First-principles data

PBE0 predicts that K2Mg(CO3)2 [No. 166] has an a of 5.152 Å and a cell parameter along the c axis of 17.594 Å. In experiments on it, a = 5.155, c = 17.31 Å (298 K, synchrotron powder XRD).